Computed values

Formula, Symmetry, Case, Method, Average volume per atom [A^3/atom], experimental value
Zr3GeO8, I-42m, -0.8% uniaxial strain along [001], PET-OMAD-S (machine-learned potential), 10.8, unstrained Zr3GeO8 (I-42m): volume 10.91 Å³/atom (diffraction)